Computed values

When TiPSe₃ (R3̄) is calculated with PBE+D3(BJ), the formation energy is -0.54 eV per atom. We ran SCAN on ordered CdSe₀.₅Te₀.₅ (P4̄m2) and found that its volume is 31.4 Å³ per atom. When the Pt-Ni-Ru-Al compound PtNi₂RuAl₂ (P4mm) is calculated with DFT-PBE, the density is 9.977 g/cm³, the mean distance to the nearest neighbour is 2.524 Å, the lattice constant a is 2.844 Å and the mean distance from the Ru site to its 14 nearest neighbours is 2.816 Å. When layered LiCoO2 (R-3m) is calculated with vdW-DF-cx, the volume is 8.1 Å³ per atom. When it is measured, the volume is 8.04 Å³/atom (298 K, diffraction). We ran DFT-PBEsol on the Ni-Pt-Pd compound Ni₂PtPd (C2/m) ((001) biaxial strain, ε = -2%) and found that its density of states within about 0.2 eV of the Fermi level is 1.472 states/eV per atom, its mean Fermi velocity is 2.627 10⁵ m/s, its spin polarisation near the Fermi level is -65.18 %, its largest spin moment on one atom is 0.766 μB, its energy relative to the unstrained cell is 11.42 meV/atom and its mean in-plane stress, positive in tension is -7.244 GPa. When TaNbSe₃ (tantalum niobium selenide) (P2₁/m) is calculated with DFT-PBE, the volume is 20.5 Å³ per atom. We ran MACE-MPA-0 (machine-learned potential) on Pt4GeSi3 (Pm) and found that its formation energy is -0.64 eV per atom. When Sc₂InGaO₆ (scandium indium gallium oxide) (R3) ((112̄0) biaxial strain, ε = -2%) is calculated with DFT-PBEsol, the volume is 11.1 Å³ per atom. We ran DFT-PBEsol on Zn₃InScO₆ (zinc indium scandium oxide) (R3m) and found that its electron effective mass is 0.22 electron masses. We ran DFT-PBE on the Ta-Ni-Cu-Ga compound TaNi₃Cu₃Ga (Pmmm) and found that its volume is 12.6 Å³ per atom. We ran MACE-MPA-0 (machine-learned potential) on inverse Heusler Mn2CoAl (F-43m) (+0.8% biaxial strain in the (001) plane) and found that its energy relative to the unstrained cell is 0.791 meV/atom and its mean in-plane stress, positive in tension is 1.354 GPa. When In₂GaAlO₆ (indium gallium aluminum oxide) (R3) ((0001) in-plane biaxial strain of -4.5%, no out-of-plane cell relaxation) is calculated with HSE06@PBE, the theoretical band gap is 4.41 eV.